When SnSiO₄ (F4̄3m) is calculated with SevenNet-0+D3(BJ) (machine-learned potential) (remark: without LO-TO splitting), the highest Γ-point phonon frequency is 1056 1/cm.
When Sr₂HfTiO₆ (Amm2) is calculated with GGA-PBE, the conduction-band effective mass is 2.28 m₀.
When BaGeO₃ (P2₁2₁2₁) is calculated with WC, the relative energy vs. the Pm3̄m polymorph is -84.12 meV/atom.
When a free-standing 2D crystal of MnBi₂Te₄ is calculated with GGA-PBE, the length of lattice vector a is 4.340 angstrom, the average nearest-neighbor distance is 3.003 angstrom, the vertical distance between the top and bottom atoms is 10.89 angstrom, the shortest Mn–neighbor distance in the first coordination shell is 2.934 angstrom and the longest Mn bond length in the first coordination shell is 2.934 angstrom.
When SnGe₂O₆ (C2) (P1 chemical order, 33% hetero-pairs) is calculated with MS2 (remark: doubtful: it includes the strain energy of another functional's geometry), the heat of formation is -1.5 eV atom⁻¹.
When PtNi3Cu2Al4 (P3m1) is calculated with EAM (force field) (remark: without LO-TO splitting), the highest Γ-point phonon frequency is 337 1/cm.
We ran GGA-PBEsol on NbSb2O6 (Pbca) and found that its heat of formation is -1.8 eV atom⁻¹.
We ran GGA-PBE on Ga₂NP (P4̄m2) and found that its bulk modulus B0 is 109 GPa.
When GeSi₂C₃ (P3m1) is calculated with r2SCAN+D3(BJ), the volume is 11 A^3/atom.
When Hf3ZrN2 (Amm2) is calculated with r²SCAN, the heat of formation is -1.4 eV atom⁻¹.
We ran SevenNet-l3i5 (machine-learned potential) on CoAuCu₂Sn₄ (P3m1) and found that its heat of formation is -0.1 eV atom⁻¹.
We ran GGA-PBE on Co₂Ag₂Al₃ (Cm) (-2% [001] uniaxial strain) and found that its longest Ag bond length in the first coordination shell is 3.407 angstrom and its mean transverse strain ε_trans is 0.583 %.
When BaCaLuAsO6 (F-43m) is calculated with HSE06@PBE, the theoretical minimum vertical band gap is 4.838 eV.
We ran SevenNet-0 (machine-learned potential) on Na₃AuO (Pm3̄m) and found that its heat of formation is -0.9 eV atom⁻¹.
We ran r²SCAN on HfTa₂ZrSi₄ (Pmm2) (biaxial ε∥ = +2%, (001) plane) and found that its volume is 17 A^3/atom.
We ran r²SCAN on SrPtSb (P6̄m2) (biaxial ε∥ = +1.5%, (0001) plane) and found that its minimum optical phonon frequency ω_min at the Γ point (imaginary modes negative) is 78.79 1/cm.
We ran GGA-PBEsol on Pb₃S₂Se (I4/mmm) (remark: without LO-TO splitting) and found that its highest Γ-point phonon frequency is 186 1/cm.
When SnSi₇C₈ (Cm) (-3% [001] uniaxial strain) is calculated with DFT-LDA, the theoretical Eg is 1.6 eV.
We ran GGA-PBE on InGaP2 (P3m1) (remark: without LO-TO splitting) and found that its highest Γ-point phonon frequency is 338 1/cm. In experiments on InGaP2 (alloy, F-43m), the highest zone-centre phonon is 372 cm⁻¹ (infrared transmission).
We ran GGA-PBEsol on HfZrTi₂Ge₄Si₄ (C2) (-2.4% [100] uniaxial strain) and found that its density of states within about 0.4 eV of the Fermi energy is 0.325 states/eV per atom, its E_strained − E_unstrained is 10.33 meV/atom and its uniaxial stress (+ tensile, − compressive) is -8.841 GPa.
We ran GFN1-xTB (tight binding) on a free-standing 2D crystal of WS₂ (-0.8% equibiaxial in-plane strain) and found that its minimum optical phonon frequency ω_min at the Γ point (imaginary modes negative) is 311.0 1/cm.
When HgZnSe₂ (R3m) is calculated with GGA-PBEsol, the minimum optical phonon frequency ω_min at the Γ point (imaginary modes negative) is 31.01 1/cm.
When Cu4O3 (I41/amd) (-1.5% biaxial strain in the (001) plane) is calculated with PET-OMat-S (machine-learned potential), the E_strained − E_unstrained is 1.843 meV/atom and the direction-averaged in-plane stress σip (positive for tension) is -1.590 GPa.
We ran r²SCAN on Ag₂BiNbO₆ (R3̄) (at p = 2 GPa) and found that its volume is 13 A^3/atom.